{"compound": "CoCs₂S₂F", "space_group": "#164", "system": "+2.25% [0001] uniaxial strain", "method": "LDA+U", "volume per atom [Å³/atom]": 20.5}
{"compound": "AsSeCl", "space_group": "#11", "method": "SevenNet-0+D3(BJ) (machine-learned potential)", "volume per atom [Å³/atom]": 24.0}
{"compound": "MgPbSeTe", "space_group": "#160", "method": "DFT (LDA)", "volume per atom [Å³/atom]": 26.0}
{"compound": "ordered PtSe₁.₅Te₀.₅", "space_group": "#156", "system": "+1% [11̄00] uniaxial strain", "method": "HSE06+D3(BJ)", "volume per atom [Å³/atom]": 20.0}
{"compound": "YClBr₂", "space_group": "#12", "system": "+0.75% (001) biaxial strain", "method": "PET-MAD-S 1.6+D3(BJ) (machine-learned potential)", "volume per atom [Å³/atom]": 34.2}
{"compound": "ScGaSrS₄", "space_group": "#125", "method": "DFT-PBEsol", "volume per atom [Å³/atom]": 23.8}
{"compound": "InGaSb2", "space_group": "P2/m", "method": "DFT-r2SCAN", "volume per atom [Å³/atom]": 26.5}
{"compound": "Au₂Sc₃Mg₃", "space_group": "#189", "method": "PET-OMat-S (machine-learned potential)", "volume per atom [Å³/atom]": 21.7}
{"compound": "PdNb₂Si₂", "space_group": "#71", "method": "DFT-PBEsol", "volume per atom [Å³/atom]": 15.0}
{"compound": "SrO2", "space_group": "Immm", "lab value": "SrO2 (I4/mmm): volume 13.76 Å³/atom (diffraction)", "method": "DFT-r2SCAN", "volume per atom [Å³/atom]": 15.2}
{"compound": "AlGaIn₂Te₄", "space_group": "#5", "method": "PET-MAD-S 1.6 (machine-learned potential)", "volume per atom [Å³/atom]": 33.6}
{"compound": "BiPtLaO₆", "space_group": "#149", "method": "DFT-PBEsol", "volume per atom [Å³/atom]": 14.5}